DFT results

SrCa2SnTe4 [R-3m, no. 166]; r2SCAN+rVV10; density 4.97 g/cm³; energy above competing phases 20 meV/atom; cohesive energy 4.01 eV/atom
InAlSi2Se4S2 [P1, no. 1]; r2SCAN+rVV10; density 3.89 g/cm³; energy above competing phases 57 meV/atom; cohesive energy 3.99 eV/atom
Bi3Al3Mo2Se13 [P312, no. 149]; HSE06+D3; magnetic moment 0.0 μB per atom
CdSb2 [I4122, no. 98]; derived from HSE06, and from the study of doping limits (r2SCAN+rVV10, against HSE06's band edges); span between the two doping limits 0.77 eV
BaPdPtTlIn [P4/nmm, no. 129], (104) surface plane; r2SCAN; surface energy 0.8 J/m²
Ca2BiBr [I41/amd, no. 141]; r2SCAN+rVV10; volume 32 Å³ per atom
Bi2Ni2Co6Sn11Te11 [P-1, no. 2]; r2SCAN; formation energy -0.2 eV per atom
MgBr2 (magnesium bromide) [P42/nmc, no. 137]; r2SCAN+rVV10; density 3.30 g/cm³; cohesive energy 3.19 eV/atom; vs observed: MgBr2 (P-3m1): density = 3720 kg/m³ (298 K), cohesive energy = 214 kcal/mol (298 K)
zinc-blende boron nitride; r2SCAN+D4; formation energy -1.4 eV per atom; vs observed: formation enthalpy = -266.9 kJ/mol, or -1.383 eV/atom (powder, 298.15 K, fluorine bomb calorimetry)
W5Si6 [I4/mmm, no. 139], (105) surface plane; r2SCAN; surface energy 2.6 J/m²
CaRu2O6 [P-31m, no. 162], (10-12) surface plane; r2SCAN; surface energy 0.9 J/m²
Ti9O2N8 [C2/m, no. 12]; r2SCAN; density 5.12 g/cm³; energy above competing phases 21 meV/atom; cohesive energy 6.67 eV/atom; states at Fermi level 0.37 per eV per atom
CaCd2BeTe4 [I-4, no. 82]; r2SCAN+rVV10; bulk modulus 41 GPa
HfNb3C3 [I4132]; r2SCAN; shear modulus 136 GPa; Young's modulus 342 GPa
Ni29Al5P5 [P4mm]; r2SCAN (remark: the magnetic order is undecided); largest atomic moment 0.97 μB; magnetisation 0.08 T; size of the spin polarisation at Fermi level 51 %; lead of parallel spins over the best other order 0.0 meV per magnetic atom
B3C26N3 [R3m, no. 160], (10-14) surface plane; r2SCAN+D4 (remark: may be polar); surface energy 1.7 J/m²
Ba2InBi2F [P42/mcm, no. 132]; HSE06; calculated least direct gap 1.42 eV; calculated band gap with spin-orbit coupling 0.69 eV
Sc4CuAl7 [R-3m]; r2SCAN; volume 18 Å³ per atom
Cu3O4 [P-1, no. 2]; r2SCAN+U+rVV10; largest atomic moment 0.57 μB; magnetisation 0.00 T; lead of parallel spins over the best other order -15.2 meV per magnetic atom
HfTi2TaC3N [R3m, no. 160]; r2SCAN; shear modulus 207 GPa; Young's modulus 498 GPa
Cu2InBS4 [I-4, no. 82]; r2SCAN+rVV10; formation energy -0.5 eV per atom
Be6BPO4N4 [Pmn21, no. 31]; r2SCAN+rVV10; volume 7 Å³ per atom
FeAlCr2O6 [R3, no. 146]; HSE06; calculated least direct gap 3.56 eV; density 4.98 g/cm³; energy above competing phases 22 meV/atom
SrZr2N3 [P63/mmc]; r2SCAN; shear modulus 106 GPa; Young's modulus 266 GPa
Fe4Ir3Al [P21/m, no. 11]; r2SCAN; largest atomic moment 3.30 μB; magnetisation 1.55 T; size of the spin polarisation at Fermi level 22 %; lead of parallel spins over the best other order 33 meV per magnetic atom
Cs6GaSb3 [P21/m, no. 11]; r2SCAN+rVV10; formation energy -0.6 eV per atom
Pt13Te15 [R3m, no. 160]; r2SCAN+D4; magnetic moment 0.0 μB per atom
Th3MnSi5 [P6/mmm, no. 191]; r2SCAN; magnetic moment 0.0 μB per atom
MoO3 (molybdenum trioxide) [P212121, no. 19]; r2SCAN+U; shear modulus 33 GPa; Young's modulus 86 GPa
ZrMoN2 [Pnma]; r2SCAN; formation energy -1.2 eV per atom
In2Se (indium(I) selenide) [P63/mmc, no. 194]; r2SCAN+rVV10; magnetic moment 0.0 μB per atom
AgCu4Pt3O8 [P2/m, no. 10]; r2SCAN; formation energy -0.6 eV per atom